Calculated properties

At the r2SCAN meta-GGA level, TaAl3Ca3Si2O14 (P321, #150) shows an E_f of -3.30 eV per atom.
At the r2SCAN meta-GGA level, LaSr2SbO6 (P21/c, #14) shows an E_f of -2.85 eV per atom.
At the r2SCAN meta-GGA level, CaZn5 (P6/mmm) shows an E_f of -0.27 eV per atom. In the lab, it shows a formation enthalpy of -138.1 kJ/mol (ξ).
At the r2SCAN+U level, CoBaF6 (C2/m, #12) shows an E_f of -2.80 eV per atom.
At the r2SCAN meta-GGA level, TaBaS3 (P63/mmc, #194) shows an E_f of -1.75 eV per atom.
At the r2SCAN meta-GGA level, AlZn2O2N (Cmc21, #36) shows an E_f of -1.69 eV per atom.
At the r2SCAN+rVV10 level, AlBiBr6 (P-1, #2) shows an E_f of -1.03 eV per atom.
At the r2SCAN meta-GGA level, rhombohedral WLaN3 shows an E_f of -1.22 eV per atom.
At the r2SCAN meta-GGA level, Gd4Ru6O19 (I23) shows an E_f of -2.01 eV per atom.
According to r2SCAN+rVV10, FeTe (Cmme, #67) has an E_f of -0.10 eV per atom.
According to r2SCAN+U, FeCuLuBaO5 (P4mm, #99) has an E_f of -2.46 eV per atom.
At the r2SCAN+U level, CrAlMnO4 spinel (Imma, #74) shows an E_f of -2.68 eV per atom.
At the r2SCAN meta-GGA level, TiSrTeO6 (P312, #149) shows an E_f of -2.46 eV per atom.
At the r2SCAN+U level, Sr2LaFe3O9 (P-3m1) shows an E_f of -2.44 eV per atom.
According to r2SCAN+rVV10, SnZnAg2Te3S (Cm, #8) has an E_f of -0.26 eV per atom.
According to r2SCAN+rVV10, Pd2CrO6 (P-1) has an E_f of -0.96 eV per atom.
According to r2SCAN+U+rVV10, CoCsCl3 (P63/mmc, #194) has an E_f of -1.62 eV per atom.
At the r2SCAN meta-GGA level, Sc2Ba3O5F2 (I4/mmm, #139) shows an E_f of -3.66 eV per atom.
At the r2SCAN meta-GGA level, VCu3TeS3 (R3m, #160) shows an E_f of -0.62 eV per atom.
According to r2SCAN meta-GGA, orthorhombic TaNaO3 (Pnma, #62) has an E_f of -2.90 eV per atom. Measurements on TaNaO3 (Pnma) find a formation enthalpy of -1378 kJ/mol (orthorhombic perovskite, powder, 298 K, oxide melt solution calorimetry with thermochemical cycle).
At the r2SCAN meta-GGA level, Ga2SrB2O7 (Cmcm, #63) shows an E_f of -2.57 eV per atom.
At the r2SCAN+rVV10 level, InGeSe3 (P-31m, #162) shows an E_f of -0.52 eV per atom.
At the r2SCAN meta-GGA level, ZnSnO2 (C2/m) shows an E_f of -1.39 eV per atom.
According to r2SCAN meta-GGA, D03 Mn3Si has an E_f of -0.20 eV per atom. Experimentally, it has a formation enthalpy of -103 kJ/mol (298 K).